DFT results

TiV2Mo6 (C2/m); r2SCAN meta-GGA; nearest neighbours (V–Mo): 2.63 Å; nearest neighbours (Mo–Mo): 2.67 Å; nearest neighbours (Ti–Mo): 2.70 Å
KHPO₃F (#4); HSE06 hybrid DFT; calculated least direct gap: 7.18 eV; calculated band gap with spin-orbit coupling: 7.18 eV
Sc₄MgRu₃ (#123); r2SCAN meta-GGA; nearest neighbours (Sc–Ru): 2.76 Å; nearest neighbours (Sc–Mg): 2.91 Å
C₇H₉N₂NaO₆ (#2); r2SCAN+rVV10; electron effective mass: 48.00 m_e
NiIn₂SnTe (#123); HSE06 hybrid DFT; calculated band gap with spin-orbit coupling: 0.00 eV
Co₂PdTe₄ (#227); r2SCAN meta-GGA; absorption of a small sphere in water (400 to 700 nm): 15 μm²/μm³; absorption of a small sphere in water (700 to 1350 nm): 6.9 μm²/μm³
ScHf₅Rh₆ (#65); r2SCAN meta-GGA; permittivity at 633 nm (ε1): -3.9; permittivity at 633 nm (ε2): 8.0
K₂SeS₂O₆ (#14); r2SCAN meta-GGA; electron density of states mass: 7.5 m_e; effective density of conduction states at 300 K: 5.2e+20 per cm³; distance to the next conduction band: 0.00 eV; hole mass: 11 m_e; hole density of states mass: 9.9 m_e; effective density of valence states at 300 K: 7.8e+20 per cm³
Y₂Cu₃AuAl₄ (#115); r2SCAN meta-GGA; field gradient Vzz (Y): 2.85 ×10²¹ V/m²; field gradient's asymmetry (Y): 0.17
Na₂V(CO₃)(PO₄) (#4); r2SCAN+U shifted to the HSE06 gap; onset of direct absorption at 1 per μm: 3.44 eV; calculated onset above band gap: 0.16 eV; onset of direct absorption at 10 per μm: 5.27 eV; direct absorption at 589 nm: 0.00 per μm; efficiency of an ideal solar cell 0.5 μm thick by direct absorption: 1.2 %
Rb₆ZrF₁₂ (#148); r2SCAN meta-GGA; formation energy: -2.92 eV/atom
Ca2Ni4GeP3 (P-4m2); r2SCAN meta-GGA; quadrupole coupling size (Ge): 67.8 MHz; highest NQR line (Ge): 11.3 MHz
Ba₂Mg₃Pt₂ (#12); r2SCAN meta-GGA; formation energy: -0.63 eV/atom
Sc8Se3S4 (C2/m); r2SCAN meta-GGA; reflectance (450 nm): 33 %; reflectance (550 nm): 56 %; reflectance (633 nm): 60 %; reflectance (650 nm): 61 %
Tb₄Ni₁₀Ga₂₁ (#12); r2SCAN meta-GGA; states at the Fermi level: 0.28 per eV per atom
NaLiSnO3 (C2/m); HSE06 hybrid DFT; calculated band gap: 4.77 eV
CuP₂ (#15); r2SCAN meta-GGA; volume: 15.9 Å³/atom [lab value: CuP2 (P21/c): volume 16.14 Å³/atom (diffraction)]
CsTl2CdF5 (Immm); r2SCAN meta-GGA; energy above hull: 40 meV/atom; cohesive energy: 3.46 eV/atom; density: 6.73 g/cm³; formation energy with spin-orbit coupling: -2.270 eV/atom
ordered Cd₀.₅Zn₀.₅Se (#156); r2SCAN+rVV10; mean Bader basin volume (Cd): 21.3 Å³; mean Bader basin volume (Zn): 15.2 Å³; mean Bader basin volume (Se): 32.4 Å³
CaRh₂P₂ (#154); r2SCAN meta-GGA; shear modulus: 53.0 GPa; Young's modulus: 140 GPa; Poisson ratio: 0.32; density: 5.80 g/cm³; hydrostatic bulk modulus: 130 GPa; universal anisotropy index: 0.24
LuSeBr (Pmmn); HSE06 hybrid DFT; calculated band gap: 3.12 eV
La₃NiRh₈ (#166); r2SCAN meta-GGA; states at the Fermi level per eV per atom of its element (La 5d): 0.32; states at the Fermi level per eV per atom of its element (La 4f): 0.055; states at the Fermi level per eV per atom of its element (Ni 3d): 0.99; states at the Fermi level per eV per atom of its element (Rh 4d): 0.96
ZrTa₃Ga₂ (#42); r2SCAN meta-GGA; bulk modulus: 177 GPa
CuHg₂F₈ (#12); r2SCAN meta-GGA; resistivity times mean free path along worst axis: 985 ×10⁻¹⁶ Ω m²